DFT results

- tantalum aluminum carbide (Ta3Al2C) (P4_132), Si-on-Al substitution (Si_Al), 1 in every 8 substituted: r2SCAN lattice parameter along the a axis 7.039 Å, ⟨d_NN⟩ (dopant site, 12-fold coordination) 2.841 Å, relative change in volume per atom -0.820 %
- C2Nb3Sn2Ti (P3m1): r2SCAN lattice parameter along the a axis 3.244 Å, unit cell dimension c 13.76 Å
- FSeY (P-6m2), Sr-on-Y substitution (Sr_Y), 1 in every 8 substituted: r2SCAN lattice parameter along the a axis 3.980 Å, unit cell dimension c 4.102 Å, ⟨d_NN⟩ (dopant site, 3-fold coordination) 2.437 Å, relative change in volume per atom 2.670 %
- zirconium tantalum aluminum carbide (ZrTa2AlC2) (P6_3/mmc): r2SCAN lattice parameter along the a axis 3.163 Å, unit cell dimension c 19.28 Å
- Sc-Ag-Bi compound Sc6Ag5Bi (C2/m): r2SCAN lattice parameter along the a axis 8.449 Å, lattice parameter b 14.79 Å, unit cell dimension c 4.887 Å
- Al4As3Ga3P4 (R3m), S-on-P substitution (S_P) (site 2 of 4), 1 in every 12 substituted: r2SCAN lattice parameter along the a axis 3.938 Å, unit cell dimension c 67.02 Å, ⟨d_NN⟩ (dopant site, 4-fold coordination) 2.470 Å, relative change in volume per atom 0.091 %
- delafossite CoO2Pd (R-3m), Bi-on-Co substitution (Bi_Co), 25% Bi doping: r2SCAN lattice parameter along the a axis 2.985 Å, unit cell dimension c 18.09 Å, ⟨d_NN⟩ (dopant site, 6-fold coordination) 2.192 Å, relative change in volume per atom 13.72 %
- Sr5RhAg2 (P-1): r2SCAN lattice parameter along the a axis 7.486 Å, lattice parameter b 8.417 Å, unit cell dimension c 9.857 Å
- K2NiF4-type O4Sr2Ti, Se-on-O substitution (Se_O) (next to 1 Ti), 2.78% Se doping: HSE06 lattice parameter along the a axis 3.895 Å, unit cell dimension c 12.77 Å, average nearest-neighbor distance at the doped site 2.535 Å, relative change in volume per atom 2.462 %
- ordered Mg0.2Cd0.8O (I4/m): r2SCAN lattice parameter along the a axis 7.335 Å, unit cell dimension c 4.640 Å, ρ 7.370 g/cm^3, average distance from each atom to its closest neighbor 2.226 Å, avg. distance from Cd to its 6 NNs 2.353 Å
- PNF2 (Cmc21), Mo substituting for P, 1 in 8: r²SCAN+D3(BJ) lattice parameter along the a axis 8.609 Å, lattice parameter b 5.171 Å, unit cell dimension c 5.000 Å, ⟨d_NN⟩ (dopant site, 4-fold coordination) 1.840 Å, relative change in volume per atom 3.692 %
- GdSF (P4/nmm): PBEsol lattice parameter along the a axis 3.791 Å, unit cell dimension c 6.809 Å; vs observed: a = 3.834, c = 6.852 Å (single crystal, 293 K, single-crystal X-ray diffraction)